Br4GeMg4 (P-43m) by PET-OMat-S (machine-learned potential) => ΔHf -0.8 eV per atom
LiLu4AlS8 (F-43m) by DFT-PBEsol => hole effective mass (harmonic mean over directions) 0.542 m₀
Al2NP (P3m1), -2.4% biaxial strain in the (0001) plane by DFT-HSE06 => calculated bandgap energy 0.0 eV
CGeMoSn (Pmm2) by PET-OMAD-S (machine-learned potential) => ΔHf 0.7 eV per atom
L21 Cu2InLa, -1.5% uniaxial deformation along [111] by PET-OMat-S (machine-learned potential) => lowest zone-center optical phonon frequency (negative if imaginary) 73.77 1/cm
inverse perovskite Ba3OPb, -2.4% equibiaxial strain in (001) by RPBE => energy difference ΔE with respect to the unstrained lattice 8.601 meV/atom, average in-plane normal stress (+ tensile, − compressive) -1.728 GPa
Br2K2P2Zn3 (Ima2) by DFT-PBE => length of lattice vector a 14.22 Å, lattice constant b 11.64 Å, lattice constant c 6.239 Å, crystallographic density Dx 3.192 g/cc, avg. NN distance rNN 2.613 Å, shortest bond length from K to its first coordination sphere 3.418 Å
Al2In3N7Y2 (R3m) by PET-OMAD-S+D3(BJ) (machine-learned potential) => G_Hill 101.2 GPa, modulus of elasticity (Hill average) 258.3 GPa, second-order elastic constant C11 333.6 GPa, second-order elastic constant C12 141.4 GPa, second-order elastic constant C13 100.9 GPa, second-order elastic constant C33 378.0 GPa
bct Sn (I4/mmm) by PBE+D3 => bulk modulus 47 GPa; vs expt.: bulk modulus 56.65 GPa (body-centered tetragonal, high-pressure phase, extrapolated to zero pressure, diamond anvil XRD)
ordered Ga0.5Al0.5As (Pmn21) by DFT-r2SCAN => cell volume per atom 23 Å³ per atom
CdTe (P6422) by HSE06@PBE (remark: doubtful: the step to a band edge, which was taken from another method's bands, may not hold here) => calculated bandgap energy 0.8 eV; vs expt.: CdTe (zinc blende, F-43m): band gap 1.5 eV (300 K, photoreflectance)
GeCuPF (P4/mmm) by DFT-PBE => bulk modulus 76 GPa
CdO2Sn (Cm) by PBE0@PBE => calculated bandgap energy 1.9 eV
LiNO3 (R-3c) by DFT-PBE (remark: doubtful) => hole effective mass (harmonic mean over directions) 3.851 m₀
W (Im-3m) by SCAN => second-order elastic constant C44 139.4 GPa, Poisson's ratio νH in the Hill approximation 0.302, polycrystalline longitudinal elastic wave velocity vl 5.280 km s⁻¹, shear sound speed (polycrystalline) 2.810 km s⁻¹, elastic Debye temperature θD 375.2 K; vs expt.: C44 151 GPa (bcc, single crystal, 298 K), Poisson's ratio 0.29 (soft), longitudinal speed of sound 5.41 km/s (bulk (plate) velocity, drawn), transverse speed of sound 2.884 km/s (300 K, isotropic average from single-crystal elastic constants), Debye temperature 400 K (calorimetric, low-temperature limit)
Ge2HfO8Zr (I-4), +3% equibiaxial strain in (100) by DFT-PBE => hole effective mass (harmonic mean over directions) 1.315 m₀, energy difference ΔE with respect to the unstrained lattice 18.63 meV/atom, average in-plane normal stress (+ tensile, − compressive) 9.116 GPa
B33 CuZr, +3% strain along the [001] axis, no transverse cell relaxation by MEAM (force field) (remark: doubtful: it relaxed to a cell whose proportions differ from the given one's by over 8%) => energy difference ΔE with respect to the unstrained lattice 7.649 meV/atom, σ (uniaxial, tension positive) 4.542 GPa
ordered Ga0.75Al0.25P (Cm) by GFN1-xTB (tight binding) => cell volume per atom 22 Å³ per atom
L12 Au3Pt (Pm-3m), -0.5% uniaxial deformation along [111] by DFT-PBEsol (remark: doubtful: the k-mesh, or the interpolation on it, may be too coarse) => density of states within about 0.2 eV of the Fermi energy 0.467 states/eV per atom, mean Fermi speed 6.850 10⁵ m/s
HfO6Pb2Ti (P4mm), -1.5% equibiaxial strain in (100) by DFT-PBE => static k value 137
ScTaN2 (P63/mmc), +0.75% shear strain between [11-20] and [0001] by DFT-PBEsol => density of states within about 0.2 eV of the Fermi energy 0.018 states/eV per atom, energy difference ΔE with respect to the unstrained lattice 0.399 meV/atom, shearing stress 1.582 GPa
HfO4Sn (P-4m2) by revPBE => electron effective mass m* 0.29 m₀
LaCo3B4O12 (R32), +1% biaxial strain in the (0001) plane by DFT-PBEsol (remark: doubtful) => hole effective mass (harmonic mean over directions) 2.149 m₀
Al2Fe15Nd2 (R-3m) by DFT-PBE => length of lattice vector a 8.442 Å, lattice constant c 12.63 Å